DFT results

Crystal & Space group & Case & Method & Remark & Result & experiment \\
\hline
Lu$_3$PBi$_2$ & P$\bar{3}$m1 & - & r²SCAN & - & lattice constant a 4.188 Å; unit-cell parameter c 10.51 Å; density 10.13 g/cm3; avg. NN distance r$_{NN}$ 2.945 Å; minimum first-shell distance around P 2.838 Å; distance from P to its farthest first-shell neighbor 2.838 Å & - \\
LiGe2 & R-3m & +2% uniaxial strain along [0001] & r²SCAN & - & volume 20 Å3/atom & - \\
IrAl$_2$BiO$_8$ & Cmmm & - & SevenNet-l3i5 (machine-learned potential) & - & bulk modulus 180 GPa & - \\
LaLuSb$_2$ & P4/mmm & - & PET-OMat-S (machine-learned potential) & - & formation energy from the elements -1.1 eV per atom & - \\
C18H12 & C2/c & at 1 GPa & SCC-DFTB+LJ (tight binding) & - & calculated energy band gap 2.9 eV & C18H12 (C2/c) at ambient pressure: optical gap 3.3 eV (20 K, transmission EELS) \\
Ag$_3$BiSe$_4$ & I$\bar{4}$2m & - & r²SCAN & - & volume 28 Å3/atom & - \\
Mo$_4$Co$_3$Ir & Pmm2 & - & DFT-LDA & - & DOS within ~0.2 eV of E$_F$ 0.945 states/eV per atom & - \\
high-pressure clinoenstatite (magnesium metasilicate) & - & +2% biaxial strain in the (100) plane, other dimensions held & r²SCAN & - & strong-absorption edge at α = 10 × 10⁴ cm⁻¹ 7.113 eV; reflectivity at 589 nm 6.094 %; n at 589 nm 1.656; optical extinction coefficient at a wavelength of 589 nm 0.000; n at 193 nm 1.888; optical extinction coefficient at a wavelength of 193 nm 0.062 & unstrained MgSiO3 (clinoenstatite): refractive index 1.654 (at 589 nm, single listed index) \\
MnAu$_4$Zn$_3$ & I4/mmm & - & OFR2 & - & DOS within ~0.2 eV of E$_F$ 0.256 states/eV per atom; near-E$_F$ spin polarization 0.06 %; largest atomic spin magnetic moment 3.902 μ_B & - \\
Sc$_5$BiSe$_4$ & Immm & +1% biaxial strain in the (001) plane & SCAN+rVV10 & - & DOS within ~0.2 eV of E$_F$ 0.557 states/eV per atom & - \\
C$_3$H$_3$N$_7$S$_3$ & P$\bar{1}$ & - & HISS & - & calculated smallest valence-to-conduction band gap at the same k-point 2.154 eV & - \\
ordered In$_{0.5}$Ga$_{0.5}$S & P3m1 & on the lattice of InGaSe2 & rev-vdW-DF2 & - & bulk modulus 11 GPa & - \\
ordered Cd$_{0.25}$Hg$_{0.75}$Te & I$\bar{4}$2m & +2% biaxial strain in the (100) plane & DFT-LDA & - & calculated energy band gap 0.0 eV & - \\
2H-SiC & P63mc & started as wurtzite & r²SCAN & - & formation energy from the elements -0.4 eV per atom & SiC (F-43m): formation enthalpy -73.1 kJ/mol (give or take 0.033, at 298 K) \\
In3Ga4N4As3 & R3m & - & SevenNet-l3i5 (machine-learned potential) & without LO-TO splitting & highest Γ-point phonon frequency 507 1/cm & - \\
SrNbF$_6$ & Fm$\bar{3}$m & -1.2% uniaxial strain along [110] & r²SCAN & - & DOS within ~0.2 eV of E$_F$ 1.817 states/eV per atom; E$_{strain}$ 0.190 meV/atom; stress along the uniaxial loading direction (positive for tension) -0.196 GPa & - \\